Simulation summary

## MgPo [F-43m]
r2SCAN+rVV10+SOC results
average volume per atom: 36.5 Å³ per atom

## bismuth antimonide BiSb3 [R-3m, rhombohedral]
PBEsol results
average volume per atom: 31.4 Å³ per atom

## Ta2IrCo3 [R-3m]
PET-OMat-S (machine-learned potential) results
average volume per atom: 13.5 Å³ per atom

## Mo3Ru2Ni intermetallic [P-6m2, hexagonal]
HSEsol results
average volume per atom: 13.6 Å³ per atom

## ScSeF [C2/m]
r2SCAN+D3(BJ) results
average volume per atom: 17.7 Å³ per atom

## ordered Cs0.5Rb0.5K0.25Na0.75S [Fmm2, orthorhombic]
MACE-MPA-0+D3(BJ) (machine-learned potential) results
average volume per atom: 29.7 Å³ per atom

## titanium zirconium carbide TiZrC [P3m1, trigonal]
PBEsol results
average volume per atom: 14.9 Å³ per atom

## LaPt5Al2 intermetallic [I4/mmm, tetragonal]
SG4 results
average volume per atom: 16.2 Å³ per atom

## GaInZnSe2STe [P1, triclinic]
r2SCAN results
average volume per atom: 26.9 Å³ per atom

## gold silicide Au4Si [Im-3m, cubic]
PET-MAD-S 1.6 (machine-learned potential) results
average volume per atom: 19.6 Å³ per atom

## aluminum oxide Al2O3 [R3m, rhombohedral], under biaxial strain of -1.2% in the (10-10) plane
PBEsol results
average volume per atom: 9.0 Å³ per atom
experimental value: unstrained Al2O3 (R-3c): volume = 8.50 Å³/atom (diffraction)

## SrAu3 intermetallic [R-3m, rhombohedral]
PET-OMat-S (machine-learned potential) results
average volume per atom: 24.7 Å³ per atom

## Ti3Ru intermetallic [Cmcm, orthorhombic]
HSE06 results
average volume per atom: 15.5 Å³ per atom

## LaAuSn intermetallic [P63mc, hexagonal]
r2SCAN+D3(BJ) results
average volume per atom: 25.8 Å³ per atom

## CoAuAgIn2 intermetallic [P3m1, trigonal]
r2SCAN results
average volume per atom: 19.3 Å³ per atom

## tantalum tungsten oxide Ta2WO8 [Cm, monoclinic], under biaxial strain of +0.75% in the (001) plane
PBEsol results
average volume per atom: 14.0 Å³ per atom